| Formula | Symmetry | Case | Method | Remark | Result | observed |
|---|---|---|---|---|---|---|
| Mg$_2$Ce Laves phase | - | - | PBEsol | - | unit-cell edge length a 8.498 Å; density 4.086 g cm⁻³; ⟨d$_{NN}$⟩ 3.177 Å | a = 8.733 Å (Cu2Mg type, X-ray diffraction), density = 3.907 g/cm³ |
| ordered Sn0.5Ge0.5TiO4 | Pmmm | +1.6% uniaxial strain along [001], other dimensions held | PBE | doubtful: it includes the strain energy of another functional's geometry | E$_{strained}$ − E$_{unstrained}$ -5.766 meV per atom | - |
| Ge$_5$Si$_7$ | P3m1 | - | PET-OMat-S (machine-learned potential) | without LO-TO splitting | top zone-centre optical mode 477 cm^-1 | - |
| K4CuAgP2 | C2/m | - | PBEsol | - | m$_e$* 0.37 m₀ | - |
| OsK$_2$I$_5$Br | I4mm | - | SevenNet-l3i5 (machine-learned potential) | - | cell volume per atom 39.3 Å³/atom | - |
| Ga$_8$Te$_3$Se$_3$S$_2$ | Pm | - | PBE+D3(BJ) | - | E$_f$ -0.47 eV per atom | - |
| TiLaO$_2$S | P4/mmm | - | PBEsol | without LO-TO splitting | top zone-centre optical mode 491 cm^-1 | - |
| Cu$_2$O | Pn$\bar{3}$m | - | LDA | - | hole eff. mass (directional harmonic avg.) 0.309 m₀; arithmetic mean of the Voigt and Reuss shear moduli 3.00 GPa; modulus of elasticity (Hill average) 8.94 GPa; elastic constant C$_{11}$ 158.5 GPa; elastic constant C$_{12}$ 143.5 GPa | hole mass = 0.58 m_e (cuprite), shear modulus = 10.35 GPa (cuprite), Young's modulus = 30.12 GPa (cuprite, 293 K), C11 = 121 GPa, C12 = 105 GPa (cuprite, simple cubic, quoted earlier experiment) |
| CrKAs$_2$O$_7$ | C2 | (001) plane strained biaxially by -1.5% | PBEsol | - | magnetization M 0.27 μB/atom | - |
| Ti8Si5Ge3 | Cm | - | revTPSS | - | DOS within ~0.4 eV of E$_F$ 0.554 states/eV per atom | - |
| MgSn$_5$O$_6$ | P4mm | - | r2SCAN+D3(BJ) | - | cell volume per atom 17.3 Å³/atom | - |
| Al$_2$NiTa | I4/mmm | - | PET-OMat-S (machine-learned potential) | - | arithmetic mean of the Voigt and Reuss shear moduli 27.41 GPa; modulus of elasticity (Hill average) 77.15 GPa; elastic constant C$_{11}$ 165.2 GPa; elastic constant C$_{12}$ 122.1 GPa; elastic constant C$_{13}$ 131.4 GPa; elastic constant C$_{33}$ 151.9 GPa | - |
| Au$_6$PdPt | P4/mmm | (001) plane strained biaxially by -2.4% | PBE | - | cell volume per atom 17.1 Å³/atom | - |
| Zn$_4$SeTe$_3$ | P3m1 | - | PBE | - | computed band gap 0.59 eV | - |
| Al$_2$Ga$_4$P$_3$As$_3$ | Cm | - | PBEsol | - | m$_e$* 0.09 m₀ | - |
| CdHgSTe | R3m | (10$\bar{1}$0) plane strained biaxially by +1.5% | PET-OMAD-S (machine-learned potential) | - | E$_{strained}$ − E$_{unstrained}$ 2.657 meV per atom; average of the two in-plane principal stresses (tension taken as positive) 0.969 GPa | - |
| HfV2O7 | Pa-3 | +0.8% biaxial strain in the (111) plane | PET-OMat-S (machine-learned potential) | - | E$_{strained}$ − E$_{unstrained}$ 0.809 meV per atom; average of the two in-plane principal stresses (tension taken as positive) 0.911 GPa | - |
| fcc Ti | - | (110) plane strained biaxially by +1.5% | EAM (force field) | - | E$_{strained}$ − E$_{unstrained}$ 5.082 meV per atom; average of the two in-plane principal stresses (tension taken as positive) 3.054 GPa | - |
| monoclinic Y-Mn-Fe-Al compound YMnFe2Al9 | C2/m, No. 12 | - | PBE | - | unit-cell edge length a 5.059 Å; unit cell dimension b 12.58 Å; unit-cell edge length c 6.700 Å; β angle of the conventional unit cell 111.7 deg | - |
| zinc-blende GaN | - | - | PBE+D3(BJ) | - | compression modulus 192 GPa | GaN (hexagonal, P63mc): bulk modulus = 188 GPa |
| SnGeHf$_2$O$_6$ | - | nanosheet, in-plane strain: +0.5%, biaxial | r2SCAN | - | ⟨d$_{NN}$⟩ 2.047 Å; out-of-plane distance between the outermost atoms 4.218 Å; minimum distance from Ge to its nearest neighbors 1.992 Å; distance from Ge to its farthest first-shell neighbor 1.992 Å | - |
| PdMg$_6$Sb | Amm2 | - | PBEsol | - | E$_f$ -0.20 eV per atom | - |
| Pb4SnS3Te2 | I4mm | +2% uniaxial strain along [110], other dimensions held | LDA | - | ⟨d$_{NN}$⟩ 2.889 Å; minimum distance from Pb to its nearest neighbors 2.834 Å; distance from Pb to its farthest first-shell neighbor 3.373 Å | - |
| SrFeCO2 | P4/mmm | -0.75% uniaxial strain along [001] | RPBE | - | cell volume per atom 12.4 Å³/atom | - |